At the DFT-PBE level, chalcopyrite lithium indium telluride in I-42d, No. 122 shows a volumetric mass density of 4.611 g cm⁻³, a mean nearest-neighbour distance of 2.792 Å, a cell length a of 6.521 Å, a unit cell dimension c of 12.77 Å and a mean distance d_avg of the 4 nearest atoms from the In site of 2.829 Å. As measured, it has a density of 4.87 g/cm³ (tetragonal) and a = 6.418, c = 12.498 Å (chalcopyrite). According to rev-vdW-DF2, Mo2SeTe3 in Imm2, No. 44 (biaxially strained by +2% in the (010) plane) has a cell length a of 3.555 Å, a b-axis lattice constant of 27.70 Å, a unit cell dimension c of 6.146 Å, a volumetric mass density of 7.176 g cm⁻³, a mean nearest-neighbour distance of 2.687 Å and a smallest first-neighbour distance of tellurium of 2.735 Å. At the DFT (LDA) level, Sc2InGaO6 in Cm, No. 8 (remark: doubtful) shows a hole effective mass (harmonic mean over directions) of 1.349 m0. According to DFT-PBE, In3Al2P5 in R3m, No. 160 has a volumetric mass density of 3.814 g cm⁻³, a mean nearest-neighbour distance of 2.455 Å, a cell length a of 4.082 Å, a unit cell dimension c of 50.09 Å and an average first-shell bond length around the P site of 2.489 Å. According to GW (G0W0 from PBE), magnesium zirconate in P4mm, No. 99 has a calculated minimum direct energy gap of 3.638 eV. At the DFT-PBE level, ZnReS4 in P2/m shows a N(E) within ~0.2 eV of EF of 0.472 states/eV per atom. According to DFT-PBE, In4GaPSb4 in Cm, No. 8 (biaxially strained by -1% in the (010) plane) has a maximum distance from Sb to its first-shell neighbors of 2.864 Å and an εzz (z normal to the (010) plane) of 0.674 %. At the DFT-PBE level, InGa2AlSb4 in Cm shows a cell length a of 14.82 Å, a b-axis lattice constant of 4.470 Å, a unit cell dimension c of 7.754 Å, a volumetric mass density of 5.042 g cm⁻³, a mean nearest-neighbour distance of 2.709 Å and a conventional unit-cell parameter β of 100.0 °. At the DFT-r2SCAN level, hcp tantalum shows a N(E) within ~0.2 eV of EF of 1.228 states/eV per atom, an average Fermi velocity of 4.877 10⁵ m/s and an energy relative to bcc of 296.9 meV atom⁻¹. At the DFT-PBE level, AuMnSn in F-43m shows a N(E) within ~0.2 eV of EF of 0.285 states/eV per atom, an average Fermi velocity of 8.326 10⁵ m/s, a spin polarization ratio near the Fermi energy of 35.68 % and a largest atomic spin magnetic moment of 3.993 μ_B. When it is measured, the ordered moment is 3.8 μB (for Mn). According to DFT-PBE, hexagonal-diamond Ge in P63/mmc has a lowest Γ-point phonon frequency excluding acoustic modes (imaginary reported as negative) of 52.13 1/cm. At the DFT (LDA) level, STO in P4mm, No. 99 shows a V/N of 11.5 Å³/atom. When SrTiO3 (Pm-3m) is measured, the volume is 11.85 Å³/atom (diffraction). According to DFT-PBEsol, Au2PdIn in P3m1, No. 156 has a ρλ figure of merit for c-axis transport of 12.90 10⁻¹⁶ Ω m². According to DFT-r2SCAN, WMoP2As2 in Cm, No. 8 (biaxially strained by +1% in the (100) plane) has a V/N of 16.2 Å³/atom. At the DFT-PBE level, β-ditantalum nitride (uniaxial strain ε = +1.2% along [0001]) shows a V/N of 13.5 Å³/atom. According to PBE+D3(BJ), CaPbSn2O6 in Pmm2, No. 25 (remark: doubtful) has a hole effective mass (harmonic mean over directions) of 2.026 m0. According to PBEsol0, SbPbPO6 in P312, No. 149 has a calculated minimum direct energy gap of 4.842 eV. At the r²SCAN+rVV10 level, HfSn3O8 in I-42m (at 5 GPa) shows a CBM effective mass of 0.26 m0. According to DFT-PBE, In2Mn2N3Cl3 in P-6m2, No. 187 (using the Y2Mn2N3Cl3 cell parameters) has a mean nearest-neighbour distance of 2.274 Å and a mean distance d_avg of the 3 nearest atoms from the In site of 2.298 Å. According to SevenNet-0 (machine-learned potential), InSc2BN4 in Cm, No. 8 has a lowest Γ-point phonon frequency excluding acoustic modes (imaginary reported as negative) of 90.21 1/cm. At the DFT-PBEsol level, InAl2As3 in P3m1, No. 156 shows a hole effective mass (harmonic mean over directions) of 0.157 m0, a polycrystalline shear modulus in the Voigt-Reuss-Hill approximation of 34.34 GPa, an aggregate Young's modulus Y (VRH) of 87.79 GPa, a C11 of 118.1 GPa and a C12 of 42.87 GPa. According to MACE-MPA-0 (machine-learned potential), W3MoO12 in P4, No. 75 (+1.5% biaxial strain parallel to (001), zero out-of-plane strain) (remark: without LO-TO splitting) has a highest optical phonon frequency at Γ of 1002 1/cm. At the DFT (LDA) level, GaAlO3 in R3c, No. 161 (biaxially strained by +0.5% in the (0001) plane) shows an εzz (z normal to the (0001) plane) of -0.320 %. According to PBE+D3(BJ), VNb3S4Se4 in P-3m1, No. 164 (biaxially strained by +2% in the (0001) plane) has an εzz (z normal to the (0001) plane) of -1.160 %. According to DFT-r2SCAN, silver metagermanate in Pmmn, No. 59 has a V/N of 13.7 Å³/atom. According to DFT (LDA), rock salt zirconium nitride has a N(E) within ~0.2 eV of EF of 0.321 states/eV per atom, an average Fermi velocity of 10.46 10⁵ m/s, a polycrystalline shear modulus in the Voigt-Reuss-Hill approximation of 166.5 GPa, an aggregate Young's modulus Y (VRH) of 416.8 GPa, a C11 of 617.5 GPa and a C12 of 110.9 GPa. In the lab, it shows a shear modulus of 157 GPa (cubic rocksalt), a Young's modulus of 510 GPa (fcc), a C11 of 471 GPa (295 K, neutron scattering) and a C12 of 88 GPa (rock salt). According to DFT-PBEsol, HfTaN2 in Amm2 has a cell length a of 5.480 Å, a b-axis lattice constant of 9.081 Å, a unit cell dimension c of 5.248 Å, a volumetric mass density of 14.78 g cm⁻³, a mean nearest-neighbour distance of 2.198 Å and a smallest first-neighbour distance of hafnium of 2.220 Å. According to DFT-PBEsol, Zr2SiN4 in Pm, No. 6 has a V/N of 14.5 Å³/atom. At the PET-MAD-S 1.6 (machine-learned potential) level, InGaSeTe in Fmmm, No. 69 shows a lowest Γ-point phonon frequency excluding acoustic modes (imaginary reported as negative) of -34.05 1/cm. At the HSE06@PBE level, GaAlN2 in Pmn21, No. 31 (biaxially strained by -0.8% in the (001) plane) shows a calculated energy gap of 4.10 eV. At the DFT-PBEsol level, Ta2W3 in Fmmm, No. 69 (uniaxially strained by +2% along [100], zero transverse strain) shows a mean nearest-neighbour distance of 2.752 Å, a smallest first-neighbour distance of tantalum of 2.795 Å and a maximum distance from Ta to its first-shell neighbors of 3.295 Å. At the DFT-PBE level, WC-type molybdenum phosphide shows a lowest Γ-point phonon frequency excluding acoustic modes (imaginary reported as negative) of 393.2 1/cm.